| Formula | Symmetry | Case | Functional | Remark | Result | observed |
|---|---|---|---|---|---|---|
| ZrTa5C3Ge3 | P3m1 | - | r2SCAN meta-GGA | - | average DOS within approximately ±0.4 eV of the Fermi level 0.534 states/eV per atom | - |
| FeCo₃Ni₂ | Amm2, orthorhombic | - | HISS | - | average DOS within approximately ±0.2 eV of the Fermi level 0.248 states/eV per atom; spin polarization near the Fermi level -21.84 %; maximum atom-resolved spin moment 3.232 μB | - |
| Mg₂Zn₄SeTe₅ | P3m1, trigonal | - | PET-OMat-S (machine-learned potential) | - | heat of formation -0.6 eV atom⁻¹ | - |
| SrCu4Sn2 | I4/mcm | - | r2SCAN meta-GGA | - | mean atomic volume 19 Å³/atom | - |
| KIn₃P₂Te₂ | P-4m2, tetragonal | - | r2SCAN meta-GGA | - | directionally averaged hole effective mass (harmonic mean) 0.918 m_0 | - |
| Fe₃PtPdNi₇ | Pmmm, orthorhombic | - | r2SCAN meta-GGA | - | average DOS within approximately ±0.4 eV of the Fermi level 0.678 states/eV per atom; spin polarization near the Fermi level -55.44 %; maximum atom-resolved spin moment 3.265 μB | - |
| 87R-SiC | R3m, rhombohedral | +0.8% biaxial strain parallel to (0001) | HSE06 hybrid DFT | - | mean atomic volume 10 Å³/atom | unstrained SiC (R3m): volume 10.35 Å³/atom (diffraction) |
| HfFe₂ | Fd-3m, cubic | - | HISS | doubtful | mean atomic volume 15 Å³/atom | - |